hexagonal strontium oxide (P6₃/mmc) by r²SCAN → volume 20.4 A^3/atom [experiment: SrO (Fm-3m): volume 17.18 Å³/atom (diffraction)]
orthorhombic Zn₂BeTe₃ (Imm2) by PET-OMat-S (machine-learned potential) → volume 27.1 A^3/atom
monoclinic tellurium dioxide (C2) by r²SCAN (remark: doubtful: it relaxed to a cell whose proportions differ from the given one's by over 8%) → volume 15.7 A^3/atom [experiment: TeO2 (P41212): volume 14.70 Å³/atom (diffraction)]
hexagonal Zr₃Zn (P6₃/mmc) by PET-OMAD-S (machine-learned potential) → volume 19.8 A^3/atom
triclinic GaHg₂CuSe₃S (P1) by r²SCAN → volume 24.5 A^3/atom
rhombohedral platinum dioxide (R3̄m) by rVV10 → volume 12.4 A^3/atom
orthorhombic ordered In₀.₅Ga₀.₅AsO₄ (Immm) by LDA → volume 10.2 A^3/atom
orthorhombic ordered Cs₀.₅Li₀.₅CuBr₂ (I222) by PBEsol → volume 30.9 A^3/atom
tetragonal SnAuRuTi (I4̄m2) by LDA → volume 15.9 A^3/atom
orthorhombic ordered Mg₀.₅Zn₀.₅O (Pmc2₁) by Hartree-Fock → volume 12.0 A^3/atom
rhombohedral ordered In₀.₅Ga₀.₅P₀.₂₅As₀.₇₅ (R3m), (101̄0)-plane biaxial strain: +3% by LDA → volume 25.2 A^3/atom
tetragonal Ag₂MgSiS₄ (P4̄2m) by r²SCAN → volume 21.6 A^3/atom